Formula & Symmetry & System & Theory & Remark & Result & measured \\
\hline
NbO$_6$Pb$_2$Sn & P4/mmm, tetragonal & - & r2SCAN & - & atomic volume 13.6 Å^3/atom & - \\
YNi4GaAl2 & R-3m & - & r2SCAN & - & calculated band gap 0.00 eV & - \\
ilmenite-type O$_3$SnZn & - & - & PBEsol+D3 & - & directional harmonic mean hole mass ⟨1/m$_h$*⟩⁻¹ 2.204 m0 & - \\
C$_5$N$_4$ & R3c, rhombohedral & +6.75% shear, axes [1$\bar{1}$00] and [11$\bar{2}$0] & rev-vdW-DF2 & doubtful & directional harmonic mean hole mass ⟨1/m$_h$*⟩⁻¹ 2.817 m0 & - \\
CV$_2$ & Pnma, orthorhombic & - & r2SCAN & - & calculated band gap 0.00 eV & VC0.5 (alloy, orthorhombic, Pbcn): band gap 0 eV (a metal, no gap) \\
FK$_3$O$_4$Se & I4/mcm, tetragonal & - & PBEsol & - & E$_f$ -1.75 eV atom⁻¹ & - \\
AlB$_2$Mn$_2$ MAB phase & - & - & PBEsol & - & atomic volume 8.8 Å^3/atom & volume 9.35 Å³/atom (diffraction) \\
MoS$_3$TeW & - & nanosheet, biaxially strained in plane by +0.8% & HSE06@PBE & - & calculated E$_g$ (direct) 1.808 eV & - \\
F$_3$Ga$_2$ & C2/m, monoclinic & - & LDA & - & electron effective mass m* 0.66 m0 & - \\
hR24-WB3 & R-3m & - & PBEsol & - & electronic DOS in a window of about ±0.2 eV centered on the Fermi energy 0.097 states/eV per atom & - \\
Ba$_4$InSn$_8$TlZn$_6$ & I$\bar{4}$2m, tetragonal & - & HSE06 & - & atomic volume 27.3 Å^3/atom & - \\
PbSi4O9 & C2 & - & GW (G0W0 from HSE06) & - & calculated E$_g$ (direct) 5.848 eV & - \\
CuFe$_2$Pd$_9$ & P4/mmm, tetragonal & - & PET-OMat-S (machine-learned potential) & - & bulk elastic modulus 146 GPa & - \\
AgAl$_2$CuTe$_4$ & P1, triclinic & (001) biaxial strain, ε = +2% & HSE06 & - & calculated E$_g$ (direct) 0.784 eV; E$_{strain}$ 5.674 meV/atom; average in-plane stress (tensile positive) 1.595 GPa & - \\
zircon-type O$_4$PSc & I4$_1$/amd, tetragonal & uniaxial [100] strain of +2.4% & PBEsol & doubtful & electron effective mass m* 4.21 m0 & - \\
AsFeNb & P$\bar{6}$2m, hexagonal & - & PBEsol & not the ground state & atomic volume 13.7 Å^3/atom & - \\